First-principles data

tetragonal Ca3Cu2O4Cl2 (No. 139), -1.2% uniaxial strain along [001]; r²SCAN; volume per atom 14.3 A^3/atom
rhombohedral Y2CoNi5 (No. 160); GGA-PBE; largest on-site spin moment 1.330 μB
trigonal Ga3AlN4 (No. 156), +2% uniaxial strain along [0001], other dimensions held; HSE06@PBE; theoretical direct gap Eg,dir 3.150 eV [experimental value: Ga3AlN4 (alloy, P63mc): band gap = 3.95 eV (film, 106 nm, 300 K, spectroscopic ellipsometry)]
orthorhombic TaNbO4 (No. 65); MACE-MPA-0 (machine-learned potential); volume per atom 12.1 A^3/atom
trigonal Ga2AlN3 (No. 156), -0.8% biaxial strain in the (10-10) plane; GGA-PBEsol; theoretical E_gap 2.39 eV [experimental value: Ga2AlN3 (alloy, P63mc): band gap = 4.09 eV (film, photoluminescence peak)]
orthorhombic W2MoO9 (No. 65); MACE-MPA-0 (machine-learned potential); isotropic shear modulus μ (Hill approximation) 94.67 GPa; Hill-averaged Young's modulus 236.9 GPa; Hill-averaged Poisson ratio 0.251; polycrystalline longitudinal sound velocity 7.281 km s⁻¹; polycrystalline transverse sound velocity 4.196 km s⁻¹; θD from the mean sound velocity 554.7 K
rhombohedral BiSbTe3 (No. 160); PBE+D3(BJ) (remark: doubtful: the gap is so narrow that the bands may be crossed or inverted); theoretical direct gap Eg,dir 0.081 eV
Mn3Al9Si (P63/mmc); GGA-PBE; largest on-site spin moment 0.000 μB